Simulation summary

MgO in P4/mmm, tetragonal was studied in rev-vdW-DF2, where its effective mass of electrons equals 0.40 mₑ.
ZnSnO2 in P4mm, tetragonal was studied in PBEsol+D3(BJ) (remark: doubtful), where its effective mass of electrons equals 0.32 mₑ.
HfSn2GeSi2N8 in Pm, monoclinic (-1.6% biaxial strain in the (001) plane) was studied in DFT-LDA, where its effective mass of electrons equals 0.33 mₑ.
TlYTe2 in I4/mcm, tetragonal was studied in GGA-PBEsol, where its effective mass of electrons equals 0.25 mₑ.
Ga3AlLi4O8 in P-3m1, trigonal was studied in GGA-PBE, where its effective mass of electrons equals 0.37 mₑ.
Within SCAN, LaPbAlTiO6 in P42/mmc (remark: doubtful) is found to have an effective mass of electrons of 1.48 mₑ.
Within r²SCAN, W2Li2O7 in P-1, triclinic is found to have an effective mass of electrons of 3.56 mₑ.
Within GGA-PBE, SnGe2O6 in C2, monoclinic (+2% biaxial strain in the (010) plane) is found to have an effective mass of electrons of 0.43 mₑ.
ordered W0.75Mo0.25Se2 in P-6m2, hexagonal was studied in DFT-LDA, where its effective mass of electrons equals 0.53 mₑ.
MgZn7O8 in Pm (-1% uniaxial strain along [001]) was studied in WC, where its effective mass of electrons equals 0.17 mₑ.
Within GGA-PBE, AlGaScInS6 in R3, rhombohedral (remark: doubtful) is found to have an effective mass of electrons of 0.25 mₑ.
Within rVV10, GeIn3SbS7 in P3m1, trigonal (remark: doubtful: the gap is so narrow that the bands may be inverted) is found to have an effective mass of electrons of 0.46 mₑ.
Zn2As2O7 in C2/m, monoclinic (-2.4% biaxial strain in the (010) plane) was studied in GGA-PBE, where its effective mass of electrons equals 0.27 mₑ.
Al7P6As in R3m was studied in DFT-LDA, where its effective mass of electrons equals 0.32 mₑ.
NaLiTe in Pnma was studied in DFT-LDA, where its effective mass of electrons equals 0.19 mₑ.
Within GGA-PBEsol, ilmenite-type MnGeO3 in R-3 (at 10 GPa) is found to have an effective mass of electrons of 0.34 mₑ.
Within PW91, andalusite (Al2SiO5) is found to have an effective mass of electrons of 0.91 mₑ.
ordered Hf0.5Ti0.5O2 in C2/m, monoclinic (+1.6% biaxial strain in the (001) plane, other dimensions held) was studied in rev-vdW-DF2, where its effective mass of electrons equals 0.89 mₑ.
Within GGA-PBEsol, LiNbO3 in C2/m (remark: doubtful) is found to have an effective mass of electrons of 1.53 mₑ.
zinc blende GaAs (+1% biaxial strain in the (110) plane) was studied in TASK, where its effective mass of electrons equals 0.07 mₑ. Experimentally, unstrained GaAs (zinc blende, F-43m) has an electron mass of 0.067 m_e (literature value).
AlBN2 in Pmc21 (+3% uniaxial strain along [100]) was studied in r²SCAN (remark: doubtful), where its effective mass of electrons equals 0.47 mₑ.
Within GGA-PBE, ZnHgSiSe4 in I-4, tetragonal is found to have an effective mass of electrons of 0.15 mₑ.
Within GGA-PBE, Ti2CaBaO6 in P4mm, tetragonal (+3% biaxial strain in the (001) plane) (remark: doubtful) is found to have an effective mass of electrons of 0.67 mₑ.
ordered AlP0.5As0.5 in P3m1, trigonal (+3% uniaxial strain along [0001]) was studied in DFT-LDA, where its effective mass of electrons equals 0.32 mₑ.
SrLaInO4 in I4mm was studied in GGA-PBEsol, where its effective mass of electrons equals 0.70 mₑ.
Zn2Mg2S3Se in P3m1, trigonal was studied in revPBE, where its effective mass of electrons equals 0.20 mₑ.
Within GGA-PBEsol, Sn3PO4F3 in R3, rhombohedral (+1% biaxial strain in the (0001) plane) is found to have an effective mass of electrons of 0.85 mₑ.
Within r²SCAN, TiZrPb2O6 in Fm-3m, cubic (remark: doubtful) is found to have an effective mass of electrons of 0.78 mₑ.
Within GGA-PBEsol, TiPbBa2O6 in Pmm2, orthorhombic (-3.6% uniaxial strain along [100]) is found to have an effective mass of electrons of 0.29 mₑ.
Within SCAN, SnBi2CaO6 in R-3, rhombohedral (+0.75% biaxial strain in the (0001) plane) is found to have an effective mass of electrons of 0.57 mₑ.
Ga3PAs2 in Cc, monoclinic (+2.25% biaxial strain in the (010) plane, other dimensions held) was studied in GGA-PBEsol, where its effective mass of electrons equals 0.03 mₑ.
Within GGA-PBEsol, Pb2Cs2ClBr5 in Fmm2, orthorhombic (-0.8% biaxial strain in the (010) plane) is found to have an effective mass of electrons of 0.22 mₑ.